| formula | symmetry | case | method | result | measured |
|---|---|---|---|---|---|
| ordered Hg₀.₇₅Zn₀.₂₅S | #121 | temperature: 300 | derived from AMSET without the carriers' screening of phonons (r2SCAN's bands fitted to HSE06's, with spin-orbit coupling), and from the phonons' Boltzmann equation (r2SCAN) | dimensionless figure of merit at 600 K, optimised over electron concentration, with the phonon thermal conductivity scaled from 300 K 0.42 | - |
| K2MgSiTe4 | I-42m | - | DD-r2SCANH with spin-orbit coupling | bandgap difference (lowest direct − fundamental, DD-r2SCANH) 0.12 eV | - |
| Ca₂H₂Te(011̄1) | #164 | - | DFT-r2SCAN | E_surf 0.27 J/m2 | - |
| Cs4Ge4O6SeS3 | R3m | - | DFT-HSE06 | calculated bandgap 3.85 eV | - |
| BiMnO(PO₄) | #2 | - | r2SCAN+U | V/N 13.2 A^3/atom | BiMnO(PO4) (P21/c): volume 13.35 Å³/atom (diffraction) |
| Fe₂SiS₄ | #111 | gap: own, wavelength: 249, period: 100, width: 30, height: 150 | r2SCAN, with independent particles | film n at 249 nm 2.48; optical constant k of the film at 249 nm 0.75 | - |
| YCuF4 | P4/nbm | - | DFT-r2SCAN | formation enthalpy -3.29 eV atom⁻¹ | - |
| ZnS | #136 | temperature: 300 | DFT-r2SCAN | lattice contribution to the thermal conductivity at 300 K, maximized over direction (Boltzmann equation, r2SCAN functional) 20.39 W/m-K; κ_L (avg., isotopically pure, 300 K, r2SCAN-BTE) 17.61 W/m-K; r2SCAN BTE 4ph share of heat-carrying phonon scattering at T = 300 K 16.7 %; phonon MFP at 50% of cumulative κ_L at 300 K from the Boltzmann transport equation with r2SCAN 213.5 nm; lattice thermal conductivity along the a axis at 300 K from the Boltzmann transport equation with r2SCAN 14.92 W/m-K; component of the lattice thermal conductivity tensor along b at 300 K (DFT-r2SCAN, BTE) 14.92 W/m-K | ZnS (wurtzite, P63mc): thermal conductivity 27 W/(m K) (in the basal plane) |
| Be₈GeSi₂As₂Se₇ | #115 | pH: 7 | a Pourbaix diagram (r2SCAN, with tabulated energies of ions and oxides) | energy above the Pourbaix hull at pH = 7 and E = 1.23 V 4.53 eV atom⁻¹; fraction of non-O, non-H atoms dissolved or released as gas at pH 7 and 1.23 V 40 %; volume ratio of oxygen-containing solid products to the parent phase at pH 7 and 1.23 V 1.5 | - |
| Ba₂Ta₅Nb₁₀O₃₂ | #1 | - | DFT-r2SCAN | bulk modulus K 140 GPa | - |
| PrRu4B4 | P42/n | gap: HSE06 | Meep, on r2SCAN | two-pitch best-focus delta of the mask 6.3 nm; dense-line contrast of the mask 95.2 % | - |
| ScIn₃S₆(303̄1) | #163 | - | DFT-r2SCAN | E_surf 0.29 J/m2 | - |